According to r²SCAN, Zn2BiSb3 (P4_1, No. 76) has a V/N of 32.2 Å^3/atom.
At the r²SCAN level, ordered Ge0.2Si0.8C (I-4, No. 82) shows a V/N of 10.6 Å^3/atom.
According to PBEsol, MoBO3 (R-3c) has a V/N of 9.8 Å^3/atom.
At the HSE06+D3 level, ordered In0.5Ga0.5Te0.5Se0.5 (R3m, No. 160) shows a V/N of 28.6 Å^3/atom.
According to HSE06, Ba2InHO3 (P4/nmm, No. 129) has a V/N of 17.6 Å^3/atom.
According to r²SCAN, LiSiC (P-3m1, No. 164) has a V/N of 12.5 Å^3/atom.
At the r²SCAN level, Ca2TeF2 (P-3m1, No. 164) shows a V/N of 20.9 Å^3/atom.
At the r²SCAN level, monoclinic Cu2GeS3 shows a V/N of 18.3 Å^3/atom.
At the r2SCAN+U level, Gd2CuTiO6 (P2_1/c, No. 14) shows a V/N of 11.6 Å^3/atom.
According to r2SCAN+U, NiPtO4 (Cmmm, No. 65) has a V/N of 10.4 Å^3/atom.
At the r²SCAN level, Sr2PbNbO6 (P21/c) shows a V/N of 14.5 Å^3/atom.
At the r2SCAN+U level, RuWO4 (P2_12_12, No. 18) shows a V/N of 10.5 Å^3/atom.
At the PBEsol level, HfTa6Mo5 (P4/mmm, No. 123) shows a V/N of 16.8 Å^3/atom.
According to r2SCANh, KNbO2F2 (Pbcm, No. 57) has a V/N of 15.5 Å^3/atom.
According to r²SCAN, CuZn2AlTe4 (I-4, No. 82) has a V/N of 28.0 Å^3/atom.
Experimentally, CsDyCdSe3 (Cmcm) has a volume of 31.00 Å³/atom (153 K, diffraction). At the r2SCAN+rVV10 level, CsDyCdSe3 (Cmcm, No. 63) shows a V/N of 30.9 Å^3/atom.
According to r2SCAN+rVV10, GaBi (Pbcm, No. 57) has a V/N of 26.9 Å^3/atom.
As measured, Si3N4 (P63/m) has a volume of 10.40 Å³/atom (295 K, diffraction). According to r²SCAN, Si3N4 (P-6, No. 174) has a V/N of 10.4 Å^3/atom.
According to HSE06+D3, MgIn2Te4 (R-3m) has a V/N of 32.3 Å^3/atom.
According to r²SCAN, HgZn2S3 (Fdd2, No. 43) has a V/N of 21.5 Å^3/atom.
According to r²SCAN, ZnPd2S3 (I-4m2) has a V/N of 19.2 Å^3/atom.
At the r²SCAN level, ordered Ge0.875Si0.125 (Pm, No. 6) shows a V/N of 23.1 Å^3/atom.
According to rev-vdW-DF2, Be2B3C2N7 (P1) has a V/N of 9.0 Å^3/atom.
At the r²SCAN level, Ta2VIr3Ge3 (Imm2, No. 44) shows a V/N of 17.3 Å^3/atom.
When NiCl2 (R-3m) is measured, the volume is 20.31 Å³/atom (diffraction). At the HSE06+D3 level, NiCl2 (P-3m1, No. 164) shows a V/N of 19.5 Å^3/atom.
At the HSE06 level, ordered Sn0.875Ge0.125O2 (Immm, No. 71) shows a V/N of 11.7 Å^3/atom.
At the r²SCAN level, LiHf3AlC4 (R3m) shows a V/N of 11.6 Å^3/atom.
According to r²SCAN, La2MgO4 (P42/ncm) has a V/N of 13.8 Å^3/atom.
According to r2SCAN+rVV10, BaV2O6 (C2/m, No. 12) has a V/N of 15.9 Å^3/atom.
At the r2SCAN+rVV10 level, RbHg3Cd3GeAs3S12 (R3, No. 146) shows a V/N of 25.3 Å^3/atom.
According to r2SCAN+rVV10, Li2Ca4SbAsO2 (P4/mmm, No. 123) has a V/N of 18.6 Å^3/atom.
At the HSE06+D3 level, ordered W0.25Mo0.75S2 (P6_3/mmc, No. 194) shows a V/N of 16.8 Å^3/atom.